Calculated properties

rocksalt YAs by DFT (r2SCAN) => atomic volume 24.7 A^3/atom [observed: volume = 24.21 Å³/atom (diffraction)]